DFT results

According to rSCAN, vanadium substituting for W in alpha-tungsten diphosphide (25% V-doped) has a DOS within ~0.4 eV of E<sub>F</sub> of 0.361 states/eV per atom.
According to r²SCAN+SOC, a neutral Hf-on-Mg antisite defect in ZnPtHfMg [F-43m] (periodic cell with 32 atoms) has a DOS within ~0.4 eV of E<sub>F</sub> of 0.330 states/eV per atom.
According to revTPSS, Sc<sub>2</sub>Lu<sub>2</sub>CS<sub>3</sub> [Cmmm] has a DOS within ~0.4 eV of E<sub>F</sub> of 0.297 states/eV per atom.
At the LDA level, a neutral Al-on-Ni antisite defect in Al<sub>3</sub>NiHf<sub>2</sub> [P6<sub>3</sub>/mmc] (periodic cell with 36 atoms) shows a DOS within ~0.4 eV of E<sub>F</sub> of 0.773 states/eV per atom.
At the HSE12s level, fct PtCo shows a DOS within ~0.4 eV of E<sub>F</sub> of 0.344 states/eV per atom, a spin polarization around the Fermi energy of -40.21 % and a maximum atom-resolved spin moment of 2.517 Bohr magnetons. Measurements on it find an ordered moment of 1.7 μB (for Co, on a powder).
At the rVV10 level, As substituting for Se (site 3 of 4) in WNbS<sub>2</sub>Se<sub>2</sub> [P3m1] (1-in-16 replacement) shows a DOS within ~0.4 eV of E<sub>F</sub> of 0.413 states/eV per atom.
At the LDA level, neutral Ru on the Ir site in IrRuMo3W3 [R3] (supercell of 32 atoms) shows a DOS within ~0.4 eV of E<sub>F</sub> of 1.019 states/eV per atom.
According to rMS-RPBEl, AuPdTi<sub>4</sub> [P4/mmm] has a DOS within ~0.4 eV of E<sub>F</sub> of 0.716 states/eV per atom.
According to PBEsol, a neutral Co-on-Y antisite in Y3CoAl3Sn2 [P31m] (27-atom cell) has a DOS within ~0.4 eV of E<sub>F</sub> of 0.468 states/eV per atom, a spin polarization around the Fermi energy of -16.94 %, a M<sub>tot</sub> per cell of 1.8 Bohr magnetons and a maximum atom-resolved spin moment of 1.435 Bohr magnetons.
At the PBEsol level, Ti substituting for V (next to 3 Ge and 7 Si) in V2Mo2Ge3Si5 [Amm2] (1 in 6) shows a DOS within ~0.4 eV of E<sub>F</sub> of 0.355 states/eV per atom.
According to PBEsol, ZnCaF<sub>5</sub> [C2/c] has a DOS within ~0.4 eV of E<sub>F</sub> of 0.753 states/eV per atom.
According to PBEsol, Zn<sub>2</sub>Pt<sub>7</sub>Sr<sub>3</sub> [C2/m] has a DOS within ~0.4 eV of E<sub>F</sub> of 0.469 states/eV per atom.
At the r²SCAN+rVV10 level, a neutral vacant Mo site in AlCo<sub>2</sub>Mo [P4/mmm] (periodic cell with 32 atoms) shows a DOS within ~0.4 eV of E<sub>F</sub> of 0.623 states/eV per atom.
At the LDA level, Sc<sub>2</sub>SbBi [Pbcm] shows a DOS within ~0.4 eV of E<sub>F</sub> of 0.295 states/eV per atom.
At the OFR2 level, As substituting for C (next to 3 Nb and 1 Si) in Mo<sub>2</sub>NbSiC<sub>4</sub> [P3m1] (1-in-16 replacement) shows a DOS within ~0.4 eV of E<sub>F</sub> of 0.505 states/eV per atom.
At the r2SCAN level, Ni substituting for Pt (site 1 of 3) in Al<sub>3</sub>Pt<sub>4</sub>La<sub>2</sub>Si [P-4m2] (1-in-16 replacement) shows a DOS within ~0.4 eV of E<sub>F</sub> of 0.569 states/eV per atom.